{"compound": "gas-phase reaction AlH2(vinyl) → AlH + C2H4", "method": "CCSD(T)//PBE0-D3(BJ)", "remark": "not checked against measurements", "heat of reaction at 298 K (ΔH, negative if exothermic) [kJ mol⁻¹]": 119.7}
{"compound": "amorphous HfO2 with 6.7 OH groups/nm²", "system": "C atom (bonded to H and 2 N; C-N 1.33 to 1.35 Å) of intact adsorbed 1,2,4-triazole, adsorbed at an areal density of 0.84/nm²", "method": "r²SCAN ΔSCF on r²SCAN+rVV10 geometries", "remark": "not checked against measurements; one small patch, and a learned potential made the glass", "initial-state part of the C 1s shift (relative to C bonded to H and 2 N in gaseous triazole, 1.32 and 1.36 Å from its heavy neighbours) [eV]": 0.63}
{"compound": "the reaction CH3O* → CH3* + O* on Ni-terminated δ-Ni2Si(100) (axes b < a < c)", "method": "harmonic transition-state theory on r²SCAN+rVV10//rev-vdW-DF2", "remark": "the same calculation in rev-vdW-DF2 missed its lab check on barriers", "log10 of the forward rate constant in s⁻¹ at 200 °C": -1.2, "log10 of the forward rate constant in s⁻¹ at 300 °C": 1.3, "log10 of the forward rate constant in s⁻¹ at 400 °C": 3.0, "log10 kb (s⁻¹ per site, unit coverages) at 300 °C": -3.1}
{"compound": "4H-SiC", "space_group": "P63mc", "system": "Cl on C's site next to a vacancy of Si, 4H polytype, charge +1, spin 1, on the hexagonal site of Si and the quasi-cubic site of C, about Cs symmetry, nucleus: Cl with 3 Si at 2.26 to 2.29 Å, part of the defect, 3.05 Å from the atom with the most spin", "method": "PBEsol on HSE06 geometries", "³⁵Cl nuclear quadrupole coupling constant e²qQ/h [MHz]": 20.2, "spin-up minus spin-down electron count in the atom's Voronoi cell [electrons]": 0.027}
{"compound": "free pair of neutral rhodium and iridium atoms", "system": "lowest-energy electronic solution found", "method": "scalar-relativistic r²SCAN", "energy separation of the two lowest-lying electronic configurations found at an internuclear distance of 0.9 Å [eV]": 0.39, "energy separation of the two lowest-lying electronic configurations found at an internuclear distance of 1 Å [eV]": 0.04, "energy separation of the two lowest-lying electronic configurations found at an internuclear distance of 1.1 Å [eV]": 0.34, "energy separation of the two lowest-lying electronic configurations found at an internuclear distance of 1.2 Å [eV]": 0.14, "energy separation of the two lowest-lying electronic configurations found at an internuclear distance of 1.3 Å [eV]": 0.19, "energy separation of the two lowest-lying electronic configurations found at an internuclear distance of 1.4 Å [eV]": 0.05}
{"compound": "NiRhP", "space_group": "No. 189", "system": "r2SCAN lattice parameters and atomic positions", "method": "HSE06", "resistivity–mean free path product for transport along a, constant-λ approximation [×10⁻¹⁶ Ω m²]": 21.0, "product of bulk resistivity and electron mean free path for current along c, with constant mean free path [×10⁻¹⁶ Ω m²]": 19.0, "constant-mean-free-path ρλ (harmonic mean over the three principal axes) [×10⁻¹⁶ Ω m²]": 20.3}
{"compound": "monoclinic Ga2O3", "system": "K on the Ga site, 4i Wyckoff site, 6 O neighbours, mean distance 2.00 Å, most favourable growth conditions, Δμ_K = -2.65 eV and Δμ_Ga = -3.57 eV relative to the elemental phases", "method": "r²SCAN with HSE06 band edges + a polaron self-interaction correction", "remark": "a lower state may be missing; not converged with the cell's size; not checked against measurements", "defect formation energy at the valence band maximum (q = -1) [eV]": 7.41}
{"compound": "the gas-phase dissociation Si(nBu)F2⁺ → SiF2⁺ + nBu", "method": "ωB97M-V//ωB97X-D3(BJ)", "remark": "not checked against measurements", "energy change on dissociation at 0 K [eV]": 5.44}
{"compound": "Σ11(441)/(-2-25)[1-10] asymmetric tilt GB in fcc Cu", "method": "r2SCAN", "remark": "a lower structure may exist; may depend on the cell's size", "maximum interstitial hole radius (hole center to nearest nucleus) [Å]": 1.91}
{"compound": "the gas-phase ion-pair formation e⁻ + MoO2Cl(OiPr) → MoOCl(OiPr)⁺ + O⁻ + e⁻", "method": "B2GP-PLYP-D3(BJ)//ωB97X-D3(BJ)", "remark": "not checked against measurements", "minimum energy thermochemically required for the reaction at 0 K [eV]": 13.01}
{"compound": "aqueous cleavage of the Si-O bond of Si(OPO(OH)2)(OSiH3)2-OSiH3 (a cluster model of SiO2) by water (helped by H3PO4)", "system": "associative pathway, 3 additional explicit waters, etchant concentration 1 mol/L", "method": "ωB97M-V/C-PCM//B3LYP-D4", "remark": "this method missed its lab check; the change with temperature is unreliable", "log₁₀(k_TST/s⁻¹) per bond (80 °C, [etchant] = 1 M)": 5.1, "log₁₀(k_TST/s⁻¹) per bond (160 °C, [etchant] = 1 M)": 4.4}
{"compound": "AlP", "space_group": "No. 216", "system": "Frank partial bounding an intrinsic stacking fault, (111) stacking fault bounded by 1/3⟨111⟩ partials running along ⟨110⟩, minimum-energy core found, arrayed dipoles with a core-to-core spacing of 19 Å", "method": "HSE06 on r²SCAN geometries", "remark": "not checked against measurements", "total energy per unit length of dislocation line, E_core + Eel + ESF, Al/P core average [eV/Å]": 1.181}
{"compound": "full-Heusler ScNi2Sn", "observed": "a = 6.228 Å (diffraction)", "method": "r2SCAN", "lattice parameter a [Å]": 6.210}
{"compound": "a-InGaZnO4", "system": "Ga atom (with a share of the trapped electrons; neighbours O at 1.85, 1.90 and 1.95 Å; nearest metal In at 2.68 Å; 1.79 Å from the defect) at an O vacancy (charge 0; the missing O was bonded to 1 In, 1 Ga and 2 Zn; nearest metals Ga at 1.8 Å, In at 2.3 Å, Zn at 2.5 Å, Zn at 2.5 Å and Zn at 3.2 Å)", "method": "HSE06 on r²SCAN geometries", "remark": "such values missed their lab check; a learned potential made the glass; the sign means little, as η is near 1", "C_Q(⁷¹Ga) [MHz]": -23.5, "EFG asymmetry parameter η": 0.90}
{"compound": "surface reaction SiHBr2(ads) → SiHBr(ads) + Br(ads) on C49-TiSi2(021) with Si termination (lattice parameters a < c < b)", "method": "harmonic transition-state theory on r²SCAN+rVV10//rev-vdW-DF2", "remark": "the same calculation in rev-vdW-DF2 missed its lab check on barriers; the surface itself rearranges; no saddle, as the path falls straight to the products", "log10 of the forward rate constant in s⁻¹ at 200 °C": 10.4, "log10 of the forward rate constant in s⁻¹ at 300 °C": 10.7, "log10 of the forward rate constant in s⁻¹ at 400 °C": 11.0, "log10 kb (s⁻¹ per site, unit coverages) at 300 °C": 4.5}
{"compound": "CO2(ads) on IrSi(011) (b < a < c setting) with outermost Si layer", "method": "optB88-vdW//rev-vdW-DF2", "remark": "the same calculation in rev-vdW-DF2 missed its lab check", "adsorption energy, with more negative values meaning stronger binding [eV]": -0.95, "formation energy taking H2O(g), CH4(g) and H2(g) as reference states [eV]": 0.93}